Computed values

## SrZr3N4 [R-3m], (01-15) surface
DFT (r2SCAN) results
work function: 2.85 eV

## Ca6Ge8SbO24 [P1]
hybrid DFT (HSE06) results
computed band gap: 3.06 eV

## beta-NiS
DFT (r2SCAN) results
bulk modulus: 75 GPa
measured: bulk modulus = 111 GPa (single crystal, single-crystal X-ray diffraction to 34.7 GPa)

## LiAlTeSe (100) [Pna21]
r2SCAN+rVV10 results
surface energy: 0.53 J/m2

## Th9In2As8 [R-3m]
DFT (r2SCAN) results
net moment: 0.00 μB/atom

## Tl2Ti2O7 [Fd-3m]
hybrid DFT (HSE06) results
volume: 11.6 Å³/atom

## YThSi2 [Pmma]
DFT (r2SCAN) results
energy of formation: -0.77 eV/atom

## Cs2K2PdTe2Cl2 [Cmmm]
r2SCAN+rVV10 results
energy of formation: -1.54 eV/atom